Calculated properties

Q: What does OFR2 give for Cr₅Te₆Se₂ in No. 12 (remark: doubtful: it includes the strain energy of another functional's geometry)?
A: The formation energy is -0.40 eV/atom.

Q: What does SOGGA give for C₄H₈N₁₀O₈ in No. 2 (at 3 GPa)?
A: The calculated energy gap is 2.55 eV.

Task: estimate the PBEsol+DMFT result for Fe₈Ag in No. 139.
Answer: largest paramagnetic-state d-shell local moment at long times 1.931 μB and highest instantaneous on-site magnetic moment of the d electrons 2.424 μB

Task: estimate the DFT (PBEsol) result for BaSrNb₄O₁₂ in No. 10 (biaxially strained by +1.2% in the (100) plane) (remark: doubtful).
Answer: directional harmonic mean hole mass ⟨1/mh*⟩⁻¹ 1.717 m_e

Task: estimate the PET-MAD-S 1.6 (machine-learned potential) result for Ba₂Cu₂BiAs in No. 59.
Answer: cell volume per atom 27.9 Å³/atom

Task: estimate the r2SCAN meta-GGA result for Ir2Sn2SeS in Pc (+2.4% biaxial strain in the (010) plane, other dimensions held) (remark: doubtful).
Answer: directional harmonic mean hole mass ⟨1/mh*⟩⁻¹ 0.299 m_e

Q: What does r2SCAN meta-GGA give for FeCoPtNi in Pmmm (+1% biaxial strain in the (001) plane, other dimensions held)?
A: The net magnetic moment μ is 1.49 μB per atom.
In the lab, unstrained Fe0.25Co0.25Ni0.25Pt0.25 (alloy, Fm-3m) shows a saturation moment per atom of 1.456 μB (50 K, isothermal magnetization curve).

Task: estimate the DFT (PBEsol) result for Pd₉Ni₂Au in No. 123.
Answer: lattice constant a 3.845 angstrom, c 11.47 angstrom, mass per unit volume 12.46 g/cm^3, average nearest-neighbor distance 2.678 angstrom, smallest first-neighbour distance of palladium 2.668 angstrom and d_max from Pd to its first coordination shell 2.795 angstrom

Task: estimate the DFT (PBEsol) result for La3PtPd8 in R-3m.
Answer: cell volume per atom 18.6 Å³/atom

Task: estimate the SevenNet-0 (machine-learned potential) result for RbAuF₆ in No. 148 (biaxially strained by -0.5% in the (0001) plane).
Answer: strain energy per atom 0.087 meV atom⁻¹ and ⟨σ∥⟩ (tension positive) -0.159 GPa

Q: What does DFT (PBEsol) give for MnV₅B₈ in No. 5 (ε_biax = -1.5% in the (100) plane, all other strains zero)?
A: The average nearest-neighbor distance is 1.915 angstrom, the smallest first-neighbour distance of boron is 1.704 angstrom and the d_max from B to its first coordination shell is 1.741 angstrom.

Q: What does HSE06 hybrid DFT give for Sr₂Ni₃ in No. 164 (remark: without LO-TO splitting)?
A: The top zone-centre optical mode is 259 cm^-1.

Q: What does EAM (force field) give for FePtPdCu in I-4m2?
A: The isotropic shear modulus μ (Hill approximation) is 49.54 GPa, the VRH Young's modulus is 136.2 GPa, the C11 is 239.7 GPa, the C12 is 158.9 GPa, the C13 is 169.6 GPa and the C33 is 183.1 GPa.

Task: estimate the DFT (PBEsol) result for LaFe₂Si₂N in No. 65 (remark: not the ground state).
Answer: net magnetic moment μ 0.00 μB per atom

Q: What does DFT (PBEsol) give for Ta2Nb3Pd in Cmmm (remark: without LO-TO splitting)?
A: The top zone-centre optical mode is 216 cm^-1.

Task: estimate the r2SCAN meta-GGA result for Nb₂FeCo₂ in No. 71.
Answer: DOS within ~0.2 eV of EF 1.046 states/eV per atom, spin polarisation of the electronic states near the Fermi level -16.30 % and largest on-site spin moment 2.572 μB